DFT (PBE) run on orthorhombic Sn5S4Se (Immm) finished: enthalpy of formation = -0.40 eV/atom
DFT (PBEsol) run on orthorhombic bismuth titanium aluminum oxide Bi2TiAlO6 (Amm2), [010] axis strained uniaxially by -2% finished: net spin moment = 0.05 μ_B/atom
DFT (PBE) run on tetragonal intermetallic Cd2Ga3Al3 (P-4m2) finished: DOS near EF (about ±0.2 eV) = 0.373 states/eV per atom
PET-OMat-S (machine-learned potential) run on trigonal Pt2Pd3Ge2Si3 (P3m1) finished: cell volume per atom = 17.2 Å^3/atom
GW (G0W0 from PBE) run on cubic ScB3N4 (P-43m), in the unit cell of AlB3N4 finished: calculated direct band gap = 4.761 eV
DFT (PBE) run on zinc blende HgTe finished: cell volume per atom = 37.2 Å^3/atom; vs lab value: volume 33.70 Å³/atom (diffraction)
DFT (PBEsol) run on orthorhombic perovskite BaTiO3 finished: calculated energy gap = 2.10 eV; vs lab value: BaTiO3 (perovskite): band gap 3.2 eV (approximate, undoped)
DFT (PBEsol) run on tetragonal yttrium scandium indium nitride YSc3In3N7 (I4mm) (remark: doubtful: it includes the strain energy of another functional's geometry) finished: enthalpy of formation = -1.26 eV/atom
PBE+U run on orthorhombic Ag2Co2Si2O7 (Ama2) finished: largest local spin magnetic moment μ_spin = 2.700 μB
DFT-LDA run on B2 YMg (Pm-3m) finished: DOS near EF (about ±0.2 eV) = 1.248 states/eV per atom, mean Fermi velocity ⟨vF⟩ = 2.859 10⁵ m/s
PET-MAD-S 1.6 (machine-learned potential) run on trigonal Si3P4 (P31c) finished: single-crystal elastic constant C44 = 32.48 GPa
DFT (PBEsol) run on tetragonal ZrGeO4 (P4/nbm) finished: crystal density = 6.144 g/cm^3, ⟨dNN⟩ = 1.860 Å, cell parameter a = 5.119 Å, unit-cell parameter c = 4.701 Å, average distance from the Ge site to its 4 nearest neighbors = 1.793 Å